First-principles data

compound	space group	method	computed band-gap energy [eV]	experiment
ordered In₀.₈Al₀.₂P	R3m, rhombohedral	HSEsol	1.5	In0.8Al0.2P (P63mc): band gap = 1.8 eV (nanostructure, 300 K, broad cathodoluminescence peak assigned to the shell)